First-principles data

Compound & Space group & System & experiment & Functional & Remark & Result \\
\hline
rhombohedral ordered Bi$_{2}$S$_{1.5}$Te$_{1.5}$ & R3m & +0.5% (0001) biaxial strain & unstrained Bi2S1.5Te1.5 (alloy, R-3m): band gap = 0.2 eV (ARPES at 10-80 K) & PBE+D3(BJ) & - & calculated band gap 0.28 eV \\
tetragonal ordered PbS$_{0.2}$Te$_{0.8}$ & I4/mmm & - & - & AM05 & - & mean electron mass 0.18 m_e \\
hexagonal AlN & P6$_{3}$/mmc & +0.75% [11$\bar{2}$0] uniaxial strain & AlN (F-43m): highest zone-centre phonon = 646 cm⁻¹ (film, infrared spectroscopic ellipsometry) & DFT (PBE) & without LO-TO splitting & top optical phonon 773 cm-1 \\
cubic AlMo$_{6}$Ti & Pm$\bar{3}$ & -1.5% [111] uniaxial strain & - & DFT (PBE) & - & lattice constant a 4.997 Å; density 8.659 g/cm³; mean distance to the nearest neighbour 2.567 Å; shortest distance from Al to its first shell of neighbours 2.780 Å; longest distance from Al to its first shell of neighbours 2.808 Å; mean transverse strain 0.536 % \\
trigonal Al$_{2}$NP & P3m1 & +2.4% (10$\bar{1}$0) biaxial strain & - & PBE+D3(BJ) & - & energy relative to the unstrained cell 11.60 meV/atom; mean in-plane stress, positive in tension 5.344 GPa \\
Zr2N2S & P63/mmc & - & - & DFT (PBE) & - & elastic constant C33 255.2 GPa; elastic constant C44 77.56 GPa; Poisson's ratio (Hill average) 0.304; longitudinal speed of sound in a polycrystal 6.830 km/s; transverse speed of sound in a polycrystal 3.626 km/s; elastic Debye temperature 493.8 K \\
tetragonal Al$_{2}$CoNi & P4/mmm & - & - & DFT (PBE) & - & energy of formation -0.63 eV/atom \\
hexagonal BN & P$\bar{6}$m2 & - & optical gap = 6.04 eV (deep-UV cryogenic micro-photoluminescence of the exciton) & vdW-DF-cx & - & calculated band gap 4.15 eV \\
CoPdPt & I4mm & on the lattice of CoPdNi & - & DFT (PBE) & - & density of states within about 0.2 eV of the Fermi level 0.867 states/eV per atom; mean Fermi velocity 4.251 10⁵ m/s; spin polarisation near the Fermi level -55.22 %; largest spin moment on one atom 1.876 μB \\
tetragonal F$_{4}$Sn & I4/mmm & +0.8% (001) biaxial strain & - & rev-vdW-DF2 & - & mean electron mass 0.59 m_e \\
InGaS2 & P-6m2 & -2.25% uniaxial strain along [1-100] & - & PBE+D3(BJ) & - & volume 23.6 Å³/atom \\
orthorhombic HfO$_{9}$Pb$_{3}$Ti$_{2}$ & Pmm2 & - & - & DFT (PBEsol) & doubtful & mean electron mass 1.08 m_e \\
cubic CdLi & Pm$\bar{3}$m & - & - & r2SCAN meta-GGA & doubtful & mean Fermi velocity 11.50 10⁵ m/s \\
rock-salt SSc & - & - & volume = 17.23 Å³/atom (diffraction) & optB88-vdW & - & volume 17.8 Å³/atom \\
GeSc2Te4 & - & sheet, +2.4% uniaxial strain along a shortest lattice vector & - & WC & doubtful & mean electron mass 0.36 m_e \\
PbSb2O6-type O$_{6}$Sb$_{2}$Sr & - & -1.2% (0001) biaxial strain & - & RPBE & - & energy relative to the unstrained cell 3.646 meV/atom; mean in-plane stress, positive in tension -3.093 GPa \\
monoclinic MgO$_{2}$Sn & P2$_{1}$/m & -0.5% [010] uniaxial strain & - & r2SCAN0 & - & calculated smallest direct gap 4.003 eV \\
Li5TaS5 & C2/m & - & - & MACE-MPA-0 (machine-learned potential) & - & lowest optical phonon at the zone centre (negative if imaginary) -86.62 cm⁻¹ \\
tetragonal AlMn$_{2}$Zn & P4/mmm & - & - & PW91 & - & density of states within about 0.2 eV of the Fermi level 0.687 states/eV per atom; mean Fermi velocity 3.777 10⁵ m/s; spin polarisation near the Fermi level -46.42 %; largest spin moment on one atom 2.524 μB \\
cubic Cu$_{4}$InSn & F$\bar{4}$3m & under an applied pressure of 8 GPa & - & BLYP & - & volume 15.5 Å³/atom \\
SbPbS2 & P63/mmc & - & - & AM05 & - & energy of formation -0.06 eV/atom \\
1T-HfS2 & P-3m1 & +2.4% biaxial strain in the (0001) plane, other dimensions held & - & HSE06@PBE & - & calculated smallest direct gap 2.840 eV \\
spinel CdGa$_{2}$O$_{4}$ & Fd$\bar{3}$m & - & - & DFT (PBE) & - & mean electron mass 0.19 m_e \\
1T-PtSe$_{2}$ & - & +1.6% (0001) biaxial strain & unstrained PtSe2 (P-3m1): volume = 20.18 Å³/atom (diffraction) & optB88-vdW & doubtful: it relaxed to a cell whose proportions differ from the given one's by over 8% & volume 22.1 Å³/atom \\